DFT-r2SCAN run on lanthanum niobium oxide (LaNbO4) (space group P-4m2, #115) finished: cell volume per atom = 12.6 Å^3/atom [measured: LaNbO4 (C2/c): volume 13.85 Å³/atom (diffraction)]
MACE-MPA-0 (machine-learned potential) run on InAl5N5Sb (space group P3m1, #156) finished: formation energy per atom = -0.88 eV per atom
DFT-PBE run on VNb2CN2 (space group C2/m, #12), under an applied pressure of 8 GPa finished: lattice constant a = 16.04 Å, unit-cell edge length b = 3.026 Å, unit-cell parameter c = 5.260 Å, mass density = 7.624 g cm⁻³, average nearest-neighbor distance = 2.115 Å, avg. NN distance at the V site (6 neighbors) = 2.111 Å
PBE+D2 run on corundum-type Ti2O3 (space group R-3c, #167) (remark: doubtful) finished: density of electronic states g(E) within roughly 0.2 eV on either side of the Fermi level = 0.422 states/eV per atom
r2SCAN+rVV10 run on 1T-TaSe2 finished: density of electronic states g(E) within roughly 0.2 eV on either side of the Fermi level = 0.518 states/eV per atom, ⟨vF⟩ = 5.205 10⁵ m/s
DFT-PBE run on y-Y2Si2O7, uniaxially strained by +1% along [100] finished: effective mass of electrons = 0.48 m_0
CHGNet 0.3.0 (machine-learned potential) run on ScLaBiRuO6 (space group R3, #146) finished: cell volume per atom = 13.3 Å^3/atom
DFT (LDA) run on Hf3C2 (space group P63/mmc) finished: density of electronic states g(E) within roughly 0.2 eV on either side of the Fermi level = 0.265 states/eV per atom
PBE0 run on MoSSe (space group P63mc), +2.4% biaxial strain in the (0001) plane, other dimensions held finished: computed Eg = 1.83 eV [measured: MoSSe (Janus 1H monolayer, P3m1): optical gap 1.75 eV (monolayer, 77 K, photoluminescence)]
rVV10 run on AlBN2 (space group Pmm2), at 6 GPa finished: effective mass of electrons = 0.48 m_0
DFT-r2SCAN run on lithium tantalum niobium oxide (Li2TaNbO6) (space group C2, #5) finished: mh* (harmonic average over directions) = 1.601 m_0
PBE+D3(BJ) run on GeSiO4 (space group Cmmm, #65), uniaxially strained by +2% along [001] finished: cell volume per atom = 8.8 Å^3/atom
vdW-DF-cx run on PbAlSiH (space group P3m1, #156) finished: density of states at the Fermi level = 0.117 states/eV per atom
MACE-MPA-0 (machine-learned potential) run on Li-Ag-Al compound LiAg2Al (space group P4/mmm, #123), biaxial ε∥ = +0.5%, (001) plane finished: lowest q = 0 optical phonon frequency ν_opt (minus sign if imaginary) = 78.22 cm-1
PBEsol+D3(BJ) run on ZnGeN2 (space group P-6m2, #187) (remark: doubtful: it includes the strain energy of another functional's geometry) finished: formation energy per atom = 0.63 eV per atom
LAK run on Ga4BAs5 (space group R3m, #160) (remark: doubtful: the gap is so narrow that the bands may be inverted) finished: mh* (harmonic average over directions) = 0.120 m_0